DFT results

[MS1] CeIrGa3 in No. 107: electronic density of states near the Fermi level (within about 0.2 eV) = 0.911 states/eV per atom
[PBEsol] CeAuOS in No. 67, strained +1.8% in shear between [010] and [001] (remark: doubtful): electronic density of states near the Fermi level (within about 0.2 eV) = 1.738 states/eV per atom
[HSE06] WAsBi in No. 139: electronic density of states near the Fermi level (within about 0.2 eV) = 0.539 states/eV per atom
[PBEsol] NbIr2Al5 in No. 139, keeping the NbNi2Al5 lattice: electronic density of states near the Fermi level (within about 0.2 eV) = 0.118 states/eV per atom, GH = 130.9 GPa, modulus of elasticity (Hill average) = 329.5 GPa, C11 = 393.3 GPa, C12 = 154.7 GPa, C13 = 158.3 GPa
[optB88-vdW] TiCu2Ga5 in No. 139: electronic density of states near the Fermi level (within about 0.2 eV) = 0.327 states/eV per atom
[vdW-DF-cx] ZrNb2Ti3Ge2Si in No. 38: electronic density of states near the Fermi level (within about 0.2 eV) = 0.350 states/eV per atom
[SG4] Y3Si in No. 166: electronic density of states near the Fermi level (within about 0.2 eV) = 1.490 states/eV per atom, average vF = 2.443 10⁵ m/s
[BEEF-vdW] W2Co2Ni3 in No. 65: electronic density of states near the Fermi level (within about 0.2 eV) = 1.020 states/eV per atom, spin polarization near the Fermi level = -25.41 %, maximum local spin moment = 1.603 Bohr magnetons
[optPBE-vdW] Hf2CoNiSi4 in Pm: electronic density of states near the Fermi level (within about 0.2 eV) = 0.338 states/eV per atom
[PBEsol] IrNi3Ge2Si2 in No. 6, uniaxial strain ∥ [001]: +2.4%: electronic density of states near the Fermi level (within about 0.2 eV) = 0.286 states/eV per atom, ΔE vs. the undeformed cell = 3.596 meV per atom, σ (uniaxial, tension positive) = 3.704 GPa
[PBEsol] ReRu3Co2 in Amm2: electronic density of states near the Fermi level (within about 0.2 eV) = 0.985 states/eV per atom
[MS0] CrIr4 in No. 87: electronic density of states near the Fermi level (within about 0.2 eV) = 0.892 states/eV per atom
[r2SCAN] Y5Cu4Al in P4/mmm: electronic density of states near the Fermi level (within about 0.2 eV) = 0.585 states/eV per atom, GH = 36.88 GPa, modulus of elasticity (Hill average) = 94.56 GPa, C11 = 114.9 GPa, C12 = 49.14 GPa, C13 = 52.71 GPa
[r2SCAN] Nb2RuCo3 in No. 166: electronic density of states near the Fermi level (within about 0.2 eV) = 1.429 states/eV per atom
[optB86b-vdW] Cr2AuN in No. 59 (remark: not the ground state; doubtful): electronic density of states near the Fermi level (within about 0.2 eV) = 0.856 states/eV per atom
[r2SCAN] Ni3GeTe4 in No. 121: electronic density of states near the Fermi level (within about 0.2 eV) = 0.666 states/eV per atom
[r2SCAN] MoMg6 in No. 225: electronic density of states near the Fermi level (within about 0.2 eV) = 0.979 states/eV per atom, GH = 22.59 GPa, modulus of elasticity (Hill average) = 59.34 GPa, C11 = 70.27 GPa, C12 = 44.45 GPa, C44 = 32.85 GPa
[LDA] Lu2Mo2C3 in C2/m: electronic density of states near the Fermi level (within about 0.2 eV) = 0.320 states/eV per atom
[LAK] ZnSbAs in No. 156, biaxially strained by -4.5% in the (0001) plane: electronic density of states near the Fermi level (within about 0.2 eV) = 0.314 states/eV per atom, average vF = 10.74 10⁵ m/s
[LDA] D03 triiron aluminide, biaxially strained by -2% in the (111) plane: electronic density of states near the Fermi level (within about 0.2 eV) = 1.195 states/eV per atom, average vF = 1.546 10⁵ m/s, spin polarization near the Fermi level = 53.16 %, maximum local spin moment = 2.093 Bohr magnetons; vs experiment: unstrained Fe3Al (Fm-3m): ordered moment 2.18 μB (for Fe)
[HSEsol] Co4PtCu in No. 174: electronic density of states near the Fermi level (within about 0.2 eV) = 0.377 states/eV per atom, spin polarization near the Fermi level = -34.57 %, maximum local spin moment = 2.184 Bohr magnetons
[PBEsol] rock salt lanthanum monosulphide: electronic density of states near the Fermi level (within about 0.2 eV) = 0.549 states/eV per atom, average vF = 7.195 10⁵ m/s, GH = 43.34 GPa, modulus of elasticity (Hill average) = 112.1 GPa, C11 = 222.1 GPa, C12 = 24.69 GPa
[PBEsol] MnAu2Ag6 in No. 2, uniaxial strain ∥ [100]: +2%: electronic density of states near the Fermi level (within about 0.2 eV) = 0.344 states/eV per atom, spin polarization near the Fermi level = -19.78 %, maximum local spin moment = 4.100 Bohr magnetons, ΔE vs. the undeformed cell = 1.329 meV per atom, σ (uniaxial, tension positive) = 1.356 GPa
[WC+SOC] hcp Hf in P63/mmc: electronic density of states near the Fermi level (within about 0.2 eV) = 0.865 states/eV per atom, average vF = 3.344 10⁵ m/s
[r2SCAN] In2Sn in No. 225, keeping the In2Ge lattice (remark: doubtful): electronic density of states near the Fermi level (within about 0.2 eV) = 0.191 states/eV per atom
[r2SCAN] GeSiC3 in Imm2, at 7.5 GPa: electronic density of states near the Fermi level (within about 0.2 eV) = 0.064 states/eV per atom
[PBEsol] Fe3B2 in No. 127, at p = 1.5 GPa: electronic density of states near the Fermi level (within about 0.2 eV) = 0.829 states/eV per atom, spin polarization near the Fermi level = -25.84 %, maximum local spin moment = 1.804 Bohr magnetons, MAE (positive for easy axis) = -0.019 meV per atom, Ku = -0.375 MJ/m³, mL (most magnetic element) = 0.035 Bohr magnetons
[HISS] Ni5AgSe in No. 123: electronic density of states near the Fermi level (within about 0.2 eV) = 0.412 states/eV per atom
[PBEsol] Hf5Si2N3 in No. 166, keeping the Hf5Al2N3 lattice: electronic density of states near the Fermi level (within about 0.2 eV) = 0.311 states/eV per atom
[HSE12s] Nb3Mo5 in P4/mmm: electronic density of states near the Fermi level (within about 0.2 eV) = 0.396 states/eV per atom
[PBEsol] Sr2CoPd3Ga4 in No. 115: electronic density of states near the Fermi level (within about 0.2 eV) = 0.562 states/eV per atom, maximum local spin moment = 0.000 Bohr magnetons
[HSEsol+SOC] Zr4TaC5 in No. 87: electronic density of states near the Fermi level (within about 0.2 eV) = 0.149 states/eV per atom